{"compound": "rhombohedral Co3 Ni1 Si4", "space_group": "R3", "method": "GFN1-xTB (tight binding)", "average volume per atom [A^3/atom]": 11.7}
{"compound": "CsW2S6", "space_group": "Fd-3m", "method": "PBE", "average volume per atom [A^3/atom]": 27.8}
{"compound": "hexagonal Cl1 Mg2 P1", "space_group": "P-6m2", "method": "LDA", "average volume per atom [A^3/atom]": 22.5}
{"compound": "cubic Hg1 Y1", "space_group": "Pm-3m", "method": "PBEsol", "average volume per atom [A^3/atom]": 24.6, "measured": "volume = 24.92 Å³/atom (diffraction)"}
{"compound": "tetragonal potassium tetrachloropalladate (K2PdCl4)", "space_group": "P4/mmm", "method": "PET-OMAD-S+D3(BJ) (machine-learned potential)", "average volume per atom [A^3/atom]": 26.4, "measured": "volume = 28.77 Å³/atom (diffraction)"}
{"compound": "trigonal Al5 In1 N6", "space_group": "P3m1", "system": "-0.8% biaxial strain in the (0001) plane", "method": "LDA", "average volume per atom [A^3/atom]": 10.9}
{"compound": "monoclinic Al1 Mn2 Sb1", "space_group": "P21", "method": "PET-OMat-S (machine-learned potential)", "average volume per atom [A^3/atom]": 15.6}
{"compound": "D022 titanium trialuminide", "space_group": "I4/mmm", "method": "r²SCAN", "average volume per atom [A^3/atom]": 15.6}
{"compound": "hexagonal Ni1 Pd1", "space_group": "P-6m2", "system": "+2.25% biaxial strain in the (10-10) plane", "method": "AM05", "average volume per atom [A^3/atom]": 13.0}
{"compound": "tetragonal Ni2 Si2 Y1", "space_group": "I4/mmm", "method": "PBEsol", "average volume per atom [A^3/atom]": 14.6, "measured": "volume = 14.97 Å³/atom (diffraction)"}
{"compound": "monoclinic B4 C4 Cd1 Mg1", "space_group": "P2/m", "method": "SevenNet-0 (machine-learned potential)", "average volume per atom [A^3/atom]": 10.3}
{"compound": "cubic niobium mononitride (NbN)", "space_group": "Fm-3m", "method": "LDA", "average volume per atom [A^3/atom]": 10.3, "measured": "volume = 10.57 Å³/atom (diffraction)"}
{"compound": "tetragonal barium orthotitanate (Ba2TiO4)", "space_group": "I4/mmm", "method": "PBEsol", "average volume per atom [A^3/atom]": 15.1, "measured": "Ba2TiO4 (P21/c): volume = 17.65 Å³/atom (diffraction)"}
{"compound": "trigonal Mn1 O2 Zn1", "space_group": "P3m1", "system": "-1.5% biaxial strain in the (0001) plane", "method": "PBEsol", "average volume per atom [A^3/atom]": 12.3}
{"compound": "trigonal ordered InSe0.75S0.25", "space_group": "P3m1", "method": "PET-MAD-S 1.6+D3(BJ) (machine-learned potential)", "average volume per atom [A^3/atom]": 28.6}
{"compound": "γ-Nb4N3", "system": "+3% biaxial strain in the (001) plane", "method": "PBEsol", "average volume per atom [A^3/atom]": 12.1}